HSE06 hybrid DFT gives Cu substituting for Pd (next to 1 Te) in Pd13Te3 (Fd-3m) (1 in 26) a D(E) averaged from about 0.4 eV below to about 0.4 eV above EF of 0.418 states/eV per atom. GGA-PBEsol predicts that CaLaPdCu (Pm) has a B0 of 56 GPa. HSE06 hybrid DFT gives the (010) surface of Ga2Al3P4As (Imm2) (7.8 Å film) a theoretical band-gap energy of 1.96 eV. HSE06 hybrid DFT gives a ScRu4Sn3(100) slab (I4/mmm) (11.2 Å film) a D(E) averaged from about 0.2 eV below to about 0.2 eV above EF of 0.280 states/eV per atom. rVV10 gives a neutral selenium antisite on the gallium site (Se_{Ga}) (site 3 of 4) in In4Ga4SeTe7 (Pm) (32-atom cell, from the pure elements) a defect formation energy of 1.48 eV. GGA-PBEsol predicts that a neutral Y vacancy (site 2 of 2) in MgY3Pd2CuAl2 (Amm2) (36-atom cell, from the pure elements) has a defect formation energy of 3.18 eV. MACE-MPA-0 (machine-learned potential) predicts that LaCe3In2Ge4 (Amm2) has a formation energy from the elements of -0.68 eV atom⁻¹. GGA-PBEsol gives Au3Ag2CuIn2 (Cm) a theoretical band-gap energy of 0.00 eV. GGA-PBEsol gives a germanium substitutional on tin (Ge_{Sn}) in RuSn2 (I4/mcm) (6.25% Ge) a D(E) averaged from about 0.4 eV below to about 0.4 eV above EF of 0.654 states/eV per atom. PET-OMat-S (machine-learned potential) predicts that a neutral vacancy on the antimony sublattice (V_{Sb}) (site 3 of 3) in Ga7As4Sb3 (Cm) (28-atom cell, from the pure elements) has a defect formation energy of 2.37 eV. r2SCAN meta-GGA gives an Ag2Al(010) slab (Cm) (8.7 Å film) a surface energy γ of 1.04 J/m^2. HISS predicts that a neutral vacancy on the molybdenum sublattice (V_{Mo}) (site 1 of 2) in HfTiMo2N2 (Pm) (24-atom cell) (remark: doubtful: the average over energy may be far from the value at the Fermi level itself, and can even change the other way) has a D(E) averaged from about 0.4 eV below to about 0.4 eV above EF of 0.293 states/eV per atom. HSE06 hybrid DFT gives HgMg2S2Se (Cm) an electron effective mass m* of 0.17 m0. HSE06 hybrid DFT predicts that a Ni4Au2Si7(001) slab (C2/m) (22.4 Å film) has a theoretical band-gap energy of 0.00 eV. r²SCAN+rVV10 predicts that alpha-LiMgN (F-43m) has a theoretical smallest direct gap of 3.115 eV. Measurements on LiMgN (alloy, Fm-3m) find a band gap of 3.3 eV. GGA-PBEsol gives a lead substitutional on hafnium (Pb_{Hf}) (next to 2 C and 4 N) in Hf3CN2 (P4/mmm) (1 in 24) a D(E) averaged from about 0.4 eV below to about 0.4 eV above EF of 0.255 states/eV per atom. GGA-PBEsol gives the (0001) surface of Ba3SrPt3 (R-3) (12.0 Å film) a surface energy γ of 0.40 J/m^2. GGA-PBEsol gives LaScAl4 (F-43m) a formation energy from the elements of -0.44 eV atom⁻¹. M05 gives TiBrI2 (Amm2) a theoretical maximum gap around the Fermi energy of 2.192 eV and a theoretical highest occupied to lowest unoccupied eigenvalue gap of 2.192 eV. r2SCAN meta-GGA gives a LaRhGe(11-20) slab (P63/mmc) (4.2 Å film) a mean nearest-neighbor separation of 2.564 angstrom, a film thickness measured between the outermost atomic centers of 2.839 angstrom and a min. internuclear distance of 2.394 angstrom. r2SCAN meta-GGA gives a Fe4PtNi(110) slab (Pmmm) (4.2 Å film) (remark: doubtful) a magnetic moment per atom of 2.27 Bohr magnetons per atom. CHGNet 0.3.0 (machine-learned potential) predicts that DyPtSb (F-43m) has a mean atomic volume of 24.1 Å3/atom. HSE06 hybrid DFT predicts that a MgYRh(010) slab (Pnma) (8.1 Å film) has a theoretical band-gap energy of 0.00 eV. GGA-PBEsol gives CoAl (P213) a formation energy from the elements of -0.44 eV atom⁻¹. When CoAl (Pm-3m) is measured, the formation enthalpy is -26 kcal/mol, or -0.564 eV/atom (298 K). r2SCAN meta-GGA gives LaPdZn2Si (Imm2) a D(E) averaged from about 0.2 eV below to about 0.2 eV above EF of 0.469 states/eV per atom. r²SCAN-L gives B11 TiAu (P4/nmm) a D(E) averaged from about 0.4 eV below to about 0.4 eV above EF of 0.586 states/eV per atom. PET-MAD-S 1.6 (machine-learned potential) predicts that a neutral Rh-on-Hf antisite in Hf2RhAl3 (R-3m) (24-atom cell, from the pure elements) has a defect formation energy of -0.12 eV. DFT-LDA gives a FeCo4Ni4(001) slab (I4/mmm) (6.9 Å film) (remark: doubtful: it includes the strain energy of another functional's geometry) a surface energy γ of 3.43 J/m^2. GGA-PBEsol predicts that a neutral rhodium antisite on the scandium site (Rh_{Sc}) in LaScRhSi2 (I-4m2) (25-atom cell, from the pure elements) has a defect formation energy of -0.45 eV. AM05 gives a gold substitutional on mercury (Au_{Hg}) in Mg3Cd2HgS6 (P3m1) (1 in 4) (remark: doubtful: the moment doesn't fit the electron count, so bands are partly filled on this k-mesh) a net spin magnetic moment per cell of 0.555 μB and a highest spin moment of any atom of 0.138 μB. r2SCAN meta-GGA gives a neutral vacancy on the silicon sublattice (V_{Si}) (site 1 of 3) in Ti13Si3 (Pmm2) (32-atom cell) a D(E) averaged from about 0.4 eV below to about 0.4 eV above EF of 0.964 states/eV per atom. AM05 predicts that Al substituting for Pb (site 1 of 3) in SrPb3Ti4O12 (Amm2) (1 in 6) (remark: doubtful: it includes the strain energy of another functional's geometry) has a substitution energy of -1.29 eV.